| Crystal | Symmetry | System | expt. | Functional | Result |
|---|---|---|---|---|---|
| Hg4SSe2Te | P3m1 | - | - | GGA-PBEsol | V/N 29 Å^3/atom |
| Ga2NP | P3m1 | - | - | GGA-PBEsol | V/N 16 Å^3/atom |
| AgW | R-3m | - | - | GGA-PBEsol | formation energy 0.6 eV atom⁻¹ |
| YScIn2O6 | R3 | - | - | LDA | m_h* (harmonic average over directions) 1.498 m_0 |
| KNbS3 | R3m | - | - | GGA-PBE | lattice parameter a 6.923 Å; lattice constant c 8.705 Å; density ρ 3.146 g/cc; mean distance to the closest neighbouring atom 2.510 Å; d_min(S–first shell) 2.278 Å; maximum distance from S to its first-shell neighbors 2.278 Å |
| praseodymium oxide chloride (PrOCl) | P4/nmm | - | volume = 18.63 Å³/atom (diffraction) | GGA-PBEsol | V/N 18 Å^3/atom |
| YAlO3 | R-3 | +1% biaxial strain in the (0001) plane | - | GGA-PBEsol | calculated lowest direct band-gap energy E_dir 4.772 eV |
| MoS4Se4W3 | Pmm2 | (010)-plane biaxial strain: -1% | - | PBE+D3(BJ) | calculated E_gap 0.9 eV |